crystal, space group, system, functional, remark, result, expt.
NbZr2HfN4, P-6m2, -, DFT (r2SCAN), -, bulk modulus 279 GPa, -
wurtzite indium antimonide, P6_3mc, -, PET-OMAD-S (machine-learned potential), -, elastic constant C44 17.37 GPa; Poisson's ratio (Hill average) 0.315; Vickers hardness (empirical estimate) 2.910 GPa; longitudinal speed of sound in a polycrystal 3.542 km/s; transverse speed of sound in a polycrystal 1.842 km/s; elastic Debye temperature 188.4 K, "InSb (F-43m): Poisson's ratio 0.298 (isotropic average of measured elastic constants), longitudinal speed of sound 3.7 km/s, transverse speed of sound 1.91 km/s (293 K); InSb (zincblende, F-43m): Knoop hardness 223 kgf/mm² (300 K), Debye temperature 200 K (0 K)"
YCu, Pm-3m, -, DFT-PBEsol, without LO-TO splitting, top optical phonon 147 cm⁻¹, -
rhombohedral sodium azide, -, -, PET-OMat-S (machine-learned potential), -, lowest optical phonon at the zone centre (negative if imaginary) 122.1 cm⁻¹, -
alpha-magnesium hydride, P4_2/mnm, "ε_[110] = -0.5%, uniaxial", DFT-PBEsol, -, theoretical band gap 3.43 eV, -
BAlN2, P3m1, -, PET-MAD-S 1.6 (machine-learned potential), -, energy of formation -1.11 eV per atom, -
wurtzite zinc oxide, P6_3mc, "(0001) biaxial strain, ε = +3.6%", PET-MAD-S 1.6 (machine-learned potential), -, "energy relative to the unstrained cell 20.04 meV/atom; mean in-plane stress, positive in tension 7.228 GPa", -
CsCaH3, Pm-3m, -, DFT-PBEsol, -, Poisson's ratio (Hill average) 0.178; longitudinal speed of sound in a polycrystal 4.112 km/s; transverse speed of sound in a polycrystal 2.574 km/s; elastic Debye temperature 318.1 K, -
AlCu2Zr, Fm-3m, lattice parameters set to ZrCu2In values, DFT-PBEsol, -, mean distance to the nearest neighbour 2.748 Å; mean distance from the Al site to its 8 nearest neighbours 2.748 Å, -
rock-salt sodium bromide, -, P = 2 GPa, PBEsol+D3(BJ), without LO-TO splitting, top optical phonon 183 cm⁻¹, "NaBr (Fm-3m): highest zone-centre phonon 135 cm⁻¹ (film, far-infrared transmission)"
PtAg, R-3m, on the lattice of PtCu, DFT (LDA), -, density of states within about 0.2 eV of the Fermi level 0.381 states/eV per atom; mean Fermi velocity 8.348 10⁵ m/s, -
VTiSi4, F222, -, DFT (r2SCAN), -, volume 13.2 Å³ per atom, -
Al3Cu, Cmmm, -, DFT-PBE, -, volume 15.1 Å³ per atom, -
YGa6, Pm-3m, -, DFT-PBE, doubtful, density of states within about 0.2 eV of the Fermi level 0.622 states/eV per atom, -
Nowotny–Juza lithium zinc arsenide, -, -, DFT-PBEsol, -, volume 17.0 Å³ per atom, -
L12 Ag3Au, Pm-3m, on the lattice of Ag3In, r2SCAN+D3(BJ), -, theoretical band gap 0.00 eV, -
sulvanite Cu3NbSe4, P-43m, -, DFT (r2SCAN), -, hole mass (harmonic mean over directions) 0.646 m_e, -
2H-silver, -, "ε_[1-100] = +2%, uniaxial", DFT-PBEsol, without LO-TO splitting, top optical phonon 178 cm⁻¹, -
PtAl2, I4/mmm, -, PET-OMat-S (machine-learned potential), -, volume 15.3 Å³ per atom, PtAl2 (Fm-3m): volume 17.20 Å³/atom (diffraction)
ZnBeS2, P-4m2, "ε_[100] = -2.4%, uniaxial", DFT (LDA), -, mean electron mass 0.39 electron masses, -
RuHf2C, P6_3/mmc, -, DFT (r2SCAN), -, density of states within about 0.2 eV of the Fermi level 0.599 states/eV per atom, -
AlBNP, R3m, -, DFT-PBEsol, -, volume 11.4 Å³ per atom, -
WRu2In, Fm-3m, -, DFT-PBEsol, -, volume 15.3 Å³ per atom, -
ZrNbSi2, R-3m, -, DFT-PBEsol, -, density of states within about 0.2 eV of the Fermi level 0.549 states/eV per atom; mean Fermi velocity 3.838 10⁵ m/s; shear modulus (Hill average) 57.47 GPa; Young's modulus (Hill average) 151.6 GPa; elastic constant C11 217.5 GPa; elastic constant C12 78.92 GPa, -
4H-zinc sulphide, -, initialized in the P63mc phase, HSEsol, -, theoretical band gap 3.37 eV, band gap 3.85 eV (4H)
MgGeN2, P3m1, -1.5% biaxial strain in the (0001) plane, DFT (r2SCAN), -, volume 11.7 Å³ per atom, -
ZB indium phosphide, -, -, DFT (LDA), -, mean electron mass 0.04 electron masses, electron mass 0.077 m_e (conductivity)
Ti2AlC MAX phase, P63/mmc, +1% biaxial strain in the (0001) plane, DFT-PBEsol, -, resistivity at 300 K 11.6 μΩ cm, unstrained Ti2AlC (P63/mmc): resistivity 36 μΩ cm (295 K)
Zn2Nb, Fd-3m, -, DFT-PBEsol, -, density 8.571 g/cm³; mean distance to the nearest neighbour 2.627 Å; lattice constant a 7.025 Å; mean distance from the Nb site to its 16 nearest neighbours 2.945 Å, -
MgHgS2, P-4m2, -, DFT-PBE, -, mean electron mass 0.15 electron masses, -
AgAl3, P4/mmm, -, DFT-PBEsol, -, density of states within about 0.2 eV of the Fermi level 0.344 states/eV per atom; shear modulus (Hill average) 41.17 GPa; Young's modulus (Hill average) 107.6 GPa; elastic constant C11 154.8 GPa; elastic constant C12 66.90 GPa; elastic constant C13 56.45 GPa, -
Al5NbTi2, P4/mmm, -, DFT-PBEsol, doubtful, electron-phonon coupling constant λ 0.223, -